[HSE06] tetragonal Mg2SnSiN4 [I-4, no. 82]: calculated bandgap energy = 3.44 eV
[r2SCAN+D3(BJ)] VSn2S6 [C2/m]: K0 = 37 GPa
[rev-vdW-DF2] orthorhombic InB3N2P2 [Pmm2, no. 25]: enthalpy of formation = 0.04 eV/atom
[r2SCAN] tetragonal Co2NiGe [P4/mmm, no. 123]: net magnetic moment μ = 0.74 μ_B/atom
[SevenNet-l3i5 (machine-learned potential)] rhombohedral IrNi6 [R-3m, no. 166]: volume per atom = 11.6 Å^3/atom
[r2SCAN+rVV10] H4MnAs3NS6 [R3], +2.25% biaxial strain in the (0001) plane, other dimensions held: directional harmonic mean hole mass ⟨1/mh*⟩⁻¹ = 2.068 m_0, maximum local spin moment = 4.446 Bohr magnetons, strain energy per atom = 4.414 meV atom⁻¹, mean in-plane stress σ∥ (positive = tensile) = 1.659 GPa
[r2SCAN] tetragonal CoPt2Ni5 [I4/mmm, no. 139]: electronic DOS in a window of about ±0.2 eV centered on the Fermi energy = 0.997 states/eV per atom, spin polarization near EF = -65.40 %, maximum local spin moment = 2.112 Bohr magnetons
[HSE06] CsCaI3 [Cmcm], on the lattice of CsPbI3: calculated bandgap energy = 4.62 eV
[PBEsol+DMFT] trigonal Mo3Co4Sn2 [P-3m1, no. 164]: largest persistent d-electron local moment in the paramagnet = 0.889 Bohr magnetons, maximum instantaneous local moment of a d shell = 1.833 Bohr magnetons, quasiparticle mass enhancement 1/Z = 2.088
[r2SCAN] HfTi3CrC5 [R3m]: a-axis lattice constant = 3.079 Å, c lattice constant = 37.38 Å, D_calc = 7.048 g cm⁻³, mean nearest-neighbour distance = 2.155 Å
[HISS] orthorhombic Ta3ReS6Se2 [Imm2, no. 44], (010) in-plane biaxial strain of -1.5%: electronic DOS in a window of about ±0.4 eV centered on the Fermi energy = 0.263 states/eV per atom
[r2SCAN] tetragonal La2FeIr4Pb3 [P-4m2, no. 115]: enthalpy of formation = -0.23 eV/atom
[MACE-MPA-0 (machine-learned potential)] In5GaAl2N2P6 [Cm], +2% uniaxial strain along [001], other dimensions held: strain energy per atom = 3.609 meV atom⁻¹, longitudinal stress in uniaxial tension (+) or compression (−) = 2.654 GPa
[SOGGA11-X] triclinic RbAuS2O8 [P-1, no. 2]: calculated lowest direct bandgap = 6.000 eV
[PET-OMat-S (machine-learned potential)] tetragonal TiCr5Ga2 [P-4m2, no. 115], under uniaxial strain of +3% in the [100] direction: strain energy per atom = 8.241 meV atom⁻¹, longitudinal stress in uniaxial tension (+) or compression (−) = 6.791 GPa
[PBEsol] monoclinic Hg4ZnSeTe4 [Cm, no. 8], lattice fixed to that of Cd4ZnSeTe4: Voigt–Reuss–Hill shear modulus = 15.50 GPa, VRH Young's modulus = 41.89 GPa, Poisson's ratio from the Hill-averaged bulk and shear moduli = 0.352, longitudinal sound speed in the polycrystalline material = 2.969 km/s, S-wave velocity of the polycrystalline material = 1.421 km/s, Debye temperature (elastic) = 150.6 K
[PBEsol+DMFT] hexagonal titanium digermanide (TiGe2) [P6_222, no. 180]: largest persistent d-electron local moment in the paramagnet = 0.105 Bohr magnetons, maximum instantaneous local moment of a d shell = 1.639 Bohr magnetons, quasiparticle mass enhancement 1/Z = 1.120
[HSE06+D3] ZrTiSnS6 [R3], -1% biaxial strain in the (0001) plane: volume per atom = 21.8 Å^3/atom
[MACE-MPA-0 (machine-learned potential)] rhombohedral Hf2Ni3Cu3 [R32, no. 155]: K0 = 150 GPa
[WC] Pt2In [P63/mmc], +2% biaxial strain in the (0001) plane: electronic DOS in a window of about ±0.2 eV centered on the Fermi energy = 0.399 states/eV per atom, strain energy per atom = 17.31 meV atom⁻¹, mean in-plane stress σ∥ (positive = tensile) = 7.692 GPa
[TASK] trigonal HfZr2S4Se2 [P-3m1, no. 164]: strong optical absorption onset E_onset at 10 μm⁻¹ = 2.156 eV, optical reflectivity at a wavelength of 589 nm = 32.91 %, real part of the complex refractive index at 589 nm = 3.651, k at 589 nm = 0.371, real part of the complex refractive index at 193 nm = 2.442, k at 193 nm = 1.710
[HSE06] tetragonal Pb2ZrSnO6 [P4/mmm, no. 123]: calculated lowest direct bandgap = 3.586 eV, median optical excitation energy = 7.644 eV
[MACE-MPA-0 (machine-learned potential)] tetragonal Ag2Cu2O3 [I4_1/amd, no. 141]: volume per atom = 13.7 Å^3/atom; vs observed: volume = 13.22 Å³/atom (diffraction)
[rVV10] GaN [Fmm2] (remark: doubtful): b-axis length = 6.362 Å
[optB88-vdW] cubic PdTaF6 [Fm-3m, no. 225], P = 2 GPa (remark: doubtful: the average over energy may be far from the value at the Fermi level itself, and can even change the other way): electronic DOS in a window of about ±0.2 eV centered on the Fermi energy = 1.016 states/eV per atom
[SOGGA] LaRu12 [I4/mmm] (remark: doubtful: it includes the strain energy of another functional's geometry): enthalpy of formation = 0.25 eV/atom
[MGGAC] tetragonal Cs4CrS4 [I-42m, no. 121]: net magnetic moment μ = 0.22 μ_B/atom
[PBEsol] MnB2GeO6 [R-3], spins alternating (0001) planes: net magnetic moment μ = 0.00 μ_B/atom
[PBEsol] rhombohedral copper(I) aluminate (CuAlO2) [R3m, no. 160]: optical reflectivity at a wavelength of 589 nm = 10.73 %, real part of the complex refractive index at 589 nm = 1.477, k at 589 nm = 0.695, real part of the complex refractive index at 193 nm = 1.850, k at 193 nm = 0.356
[r2SCAN] MgGaF5 [C2/c], -2.4% biaxial strain in the (100) plane: directional harmonic mean hole mass ⟨1/mh*⟩⁻¹ = 3.535 m_0, strain energy per atom = 12.23 meV atom⁻¹, mean in-plane stress σ∥ (positive = tensile) = -6.588 GPa
[PBEsol] monoclinic Pb3Sn3Se4Te2 [C2/m, no. 12]: enthalpy of formation = -0.42 eV/atom
[r2SCAN] monoclinic CaWSe4 [P2/c, no. 13]: enthalpy of formation = -0.83 eV/atom